First-principles data

| compound | symmetry | case | functional | electron affinity χ [eV] | expt. |
|---|---|---|---|---|---|
| CdTe | Pnma | (110) surface, 7.9 Å thick film | PBEsol | 3.85 | CdTe (F-43m): electron affinity 4.28 eV |
| SrLaAgSTe2 | Cmcm | (010) surface, 21.6 Å thick film | r²SCAN | 2.49 | - |